Pd2SrAs2 (space group I4/mmm) by r²SCAN -> interband ε2 (0.5 eV) 47, interband ε2 (0.75 eV) 30, interband ε2 (1 eV) 29, interband ε2 (1.25 eV) 20, interband ε2 (1.5 eV) 17, interband ε2 (2 eV) 10
Rb3Sb2Br9 (space group P21/c) by r2SCAN+rVV10 -> volume 35.4 Å³ per atom [lab value: Rb3Sb2Br9 (P-3m1): volume 37.89 Å³/atom (diffraction)]
VFeNiIr (space group Pmmm) by r²SCAN -> states at Fermi level with spin-orbit coupling 0.48 per eV per atom, cohesive energy with spin-orbit coupling 5.38 eV/atom
(C4H8O2S2)(C4H6O4) (space group P-1) by r2SCAN+rVV10 -> electron density of states mass 4.0 m_e, effective density of conduction states at 300 K 2e+20 per cm³, distance to the next conduction band 0.41 eV, hole mass 9.8 m_e, hole density of states mass 14 m_e, effective density of valence states at 300 K 1.3e+21 per cm³
RuNiNb6 (space group I4/mmm) by r²SCAN -> permittivity at 633 nm (ε1) -9.8, permittivity at 633 nm (ε2) 33
BaLa(BO3)2 (space group C2/c) by r²SCAN -> field gradient Vzz (Ba) -3.71 ×10²¹ V/m², field gradient's asymmetry (Ba) 0.68, quadrupole coupling size (Ba) 21.2 MHz, highest NQR line (Ba) 11.4 MHz, field gradient Vzz (La) -8.15 ×10²¹ V/m², field gradient's asymmetry (La) 0.60
Au3Pd12Mn (space group P4/mmm) by r²SCAN -> field gradient Vzz (Mn) -0.40 ×10²¹ V/m², field gradient's asymmetry (Mn) 0.00, quadrupole coupling size (Mn) 3.16 MHz, highest NQR line (Mn) 0.947 MHz
TiCa2O4 (space group Fddd) by r²SCAN -> formation energy -3.34 eV per atom